First-principles data

At the HSE06 hybrid DFT level, Pb2SnSe3 [Pmmn, No. 59] shows an average volume per atom of 29 Å³/atom.
According to HSE06 hybrid DFT, La3Au3SbAs2H3 [R3, No. 146] has an average volume per atom of 19 Å³/atom.
At the MS-PBEl level, Y3Ir2Pd [P4/mmm, No. 123] shows an average volume per atom of 20 Å³/atom.
At the SevenNet-l3i5 (machine-learned potential) level, BaZnOS [P63mc, No. 186] shows an average volume per atom of 22 Å³/atom. In the lab, BaZnOS (Cmcm) shows a volume of 19.47 Å³/atom (240 K, diffraction).